Calculated properties

With DFT-r2SCAN, we obtain for rhombohedral ScKSeS [#160] a volume per atom of 25 Å³/atom.

With DFT-r2SCAN, we obtain for orthorhombic YSrBaSbO6 [#16] a volume per atom of 15 Å³/atom.

With DFT-r2SCAN, we obtain for VMn2Al3 [P4mm] a volume per atom of 14 Å³/atom.

Calculations on monoclinic Zr2TiPd4As4 (zirconium titanium palladium arsenide) [#6] with DFT-r2SCAN yield a volume per atom of 18 Å³/atom.

Calculations on BaSn3 [P63/mmc] with DFT-r2SCAN yield a volume per atom of 32 Å³/atom. As measured, it has a volume of 30.93 Å³/atom (120 K, diffraction).

With DFT-r2SCAN, we obtain for orthorhombic Li3AgH4 (lithium silver hydride) [#31] a volume per atom of 10 Å³/atom.

With DFT-r2SCAN, we obtain for hexagonal Tc2N (technetium nitride) [#194] a volume per atom of 11 Å³/atom.

With r2SCAN+rVV10, we obtain for RbLiPb2I6 [R3] a volume per atom of 42 Å³/atom.

Calculations on monoclinic C13H19NO4S [#4] with r2SCAN+rVV10 yield a volume per atom of 8 Å³/atom.

Calculations on tetragonal ScPd6Cu intermetallic [#123] with DFT-r2SCAN yield a volume per atom of 15 Å³/atom.

Calculations on tetragonal Cu8Ge (copper germanide) [#139] with DFT-r2SCAN yield a volume per atom of 12 Å³/atom.

With DFT-r2SCAN, we obtain for tetragonal V2MoMn3 intermetallic [#123] a volume per atom of 13 Å³/atom.

With DFT-r2SCAN, we obtain for orthorhombic MoNi2Ir intermetallic [#62] a volume per atom of 13 Å³/atom.

With DFT-r2SCAN, we obtain for LaY2Al [Immm] a volume per atom of 30 Å³/atom.

Calculations on monoclinic GaC4N2H4Cl3 [#15] with r2SCAN+rVV10 yield a volume per atom of 14 Å³/atom. Experimentally, it has a volume of 14.27 Å³/atom (123 K, diffraction).

With r2SCAN+rVV10, we obtain for monoclinic Mg5ZnCl12 (magnesium zinc chloride) [#12] a volume per atom of 22 Å³/atom.